- chalcopyrite ZnSnAs2 [#122]: HSE06 computed minimum direct energy gap 0.70 eV; vs observed: band gap = 0.7 eV (polycrystal, thermal gap from Arrhenius slope of high-temperature conductivity)
- YAlSe3 [#40]: HSE06 computed minimum direct energy gap 2.72 eV